Computed values

When the point defect As_{S} in ordered Mg₀.₂₅Zn₀.₇₅S [P-43m] (1 out of 16) is calculated with HSE, the theoretical widest gap near the Fermi level is 1.710 eV, the theoretical gap between filled and empty levels is 1.167 eV, the net spin moment of the cell is 1 μB and the largest spin moment on one atom is 0.334 μB. When Mg0.25Zn0.75S (alloy, P63mc) is measured, the band gap is 3.95 eV (film, 300 K, optical transmission).

We ran HSE on zinc-blende boron phosphide and found that its theoretical widest gap near the Fermi level is 1.952 eV and its theoretical gap between filled and empty levels is 1.952 eV. Experiment gives it a band gap of 2.1 eV (indirect).

We ran HSE on the neutral point defect Alᵢ in ordered In₀.₂Al₀.₈Sb [I-4m2] (30-atom supercell) and found that its theoretical widest gap near the Fermi level is 0.357 eV and its theoretical gap between filled and empty levels is 0.000 eV.

When the neutral point defect V_{Al} (site 5 of 6) in Al₃As₂Sb [P1] (24-atom supercell) is calculated with GGA-PBEsol, the theoretical widest gap near the Fermi level is 0.880 eV and the theoretical gap between filled and empty levels is 0.000 eV.

We ran GGA-PBEsol on the point defect Sn_{Sb} in Al₈As₆PSb [Pmm2] (1 out of 4) and found that its theoretical widest gap near the Fermi level is 0.526 eV and its theoretical gap between filled and empty levels is 0.000 eV.

We ran LDA on the point defect Pd_{Bi} (5-fold site) in HP-bismuth oxide (doped with 12.5% palladium) (remark: doubtful) and found that its theoretical widest gap near the Fermi level is 0.579 eV. Experiment gives undoped Bi2O3 (cubic) a band gap of 2.9 eV (300 K, approximate).

When Br₂Li₄NNa [R-3m] is calculated with HISS, the theoretical widest gap near the Fermi level is 2.987 eV and the theoretical gap between filled and empty levels is 2.987 eV.

We ran LDA on the neutral point defect Ge_{Si} (site 2 of 5) in ordered Ge₀.₁₂₅Si₀.₈₇₅ [Pmma] (32-atom supercell) and found that its theoretical widest gap near the Fermi level is 0.410 eV and its theoretical gap between filled and empty levels is 0.410 eV.

When InAlPSb [P2221] is calculated with LC-ωPBE (remark: doubtful: differences from other cells or methods may come from unequal k-meshes, smearings or other settings), the theoretical widest gap near the Fermi level is 5.368 eV and the theoretical gap between filled and empty levels is 5.368 eV.

We ran GGA-PBEsol on the neutral point defect V_{Ga} (next to 4 As) in As₃Ga₃InP [Pmm2] (32-atom supercell) and found that its theoretical widest gap near the Fermi level is 0.347 eV and its theoretical gap between filled and empty levels is 0.000 eV.

We ran HSE on Hg substituting for Na in NaNbO3 [R3c] (1 in 8) and found that its theoretical widest gap near the Fermi level is 2.638 eV, its theoretical gap between filled and empty levels is 1.190 eV, its net spin moment of the cell is 1 μB and its largest spin moment on one atom is 0.280 μB. Experimentally, undoped NaNbO3 (Pbcm) has a band gap of 3.4 eV (photoconductivity).

We ran GGA-PBEsol on the point defect Br_{F} (site 1 of 2) in F₆In₂Zr [C2/m] (1 out of 18) and found that its theoretical widest gap near the Fermi level is 2.685 eV and its theoretical gap between filled and empty levels is 2.685 eV.

We ran HSE on the neutral point defect V_{Zn} (site 2 of 2) in BeCd₃Te₆Zn₂ [P1] (24-atom supercell) and found that its theoretical widest gap near the Fermi level is 1.988 eV and its theoretical gap between filled and empty levels is 0.000 eV.

We ran B1WC on the neutral point defect As_{Sb} (next to 1 Al and 3 Ga) in AlAsGaSb [R3m] (32-atom supercell) and found that its theoretical widest gap near the Fermi level is 0.581 eV and its theoretical gap between filled and empty levels is 0.581 eV.

We ran r²SCAN on FeZn₄Zr [F-43m] and found that its theoretical widest gap near the Fermi level is 0.436 eV and its theoretical gap between filled and empty levels is 0.436 eV.

When a neutral Te vacancy (site 1 of 2) in HgZnTe2 [Pna21] (32-atom cell) is calculated with HSE, the theoretical widest gap near the Fermi level is 1.428 eV and the theoretical gap between filled and empty levels is 1.428 eV.

We ran HISS on the neutral point defect V_{O} (3-fold site) in CsFeMo₂O₈ [P-3m1] (36-atom supercell) (remark: not the ground state; doubtful) and found that its theoretical widest gap near the Fermi level is 1.347 eV.

When the neutral point defect V_{Zn} (site 1 of 2) in CdO₃Zn₂ [P2₁] (24-atom supercell) is calculated with GGA-PBEsol (remark: doubtful: the moment doesn't fit the electron count, so bands are partly filled on this k-mesh), the theoretical widest gap near the Fermi level is 0.418 eV and the theoretical gap between filled and empty levels is 0.000 eV.

When Se substituting for As in Ga4NP2As [P-4m2] (1 in 4) is calculated with HSE, the theoretical widest gap near the Fermi level is 0.882 eV and the theoretical gap between filled and empty levels is 0.000 eV.

We ran PBE0 on the neutral point defect Oᵢ in LaN₂OTa [Pbcm] (40-atom supercell) and found that its theoretical widest gap near the Fermi level is 3.110 eV and its theoretical gap between filled and empty levels is 3.110 eV. Measurements on undoped LaN2OTa (phase not stated) find an optical gap of 2.0 eV (powder, diffuse reflectance onset).

When Ca₂Cl₁₁Ge₂INa₄ [P1] (mid pair) is calculated with r²SCANh, the theoretical widest gap near the Fermi level is 4.630 eV and the theoretical gap between filled and empty levels is 4.630 eV.

When the neutral point defect Hᵢ in AsCa₂H [Cmcm] (32-atom supercell) is calculated with GGA-PBEsol, the theoretical widest gap near the Fermi level is 1.288 eV and the theoretical gap between filled and empty levels is 0.000 eV.

We ran evGW@r²SCAN on ordered CdS₀.₆Se₀.₄ [C2] and found that its theoretical widest gap near the Fermi level is 1.674 eV and its theoretical gap between filled and empty levels is 1.674 eV.

When Be substituting for In (site 2 of 2) in bixbyite In2O3 [Ia-3] (1 in 16) is calculated with GGA-PBEsol, the theoretical widest gap near the Fermi level is 1.015 eV and the theoretical gap between filled and empty levels is 0.000 eV. As measured, undoped In2O3 (cubic, Ia-3) has a band gap of 2.8 eV.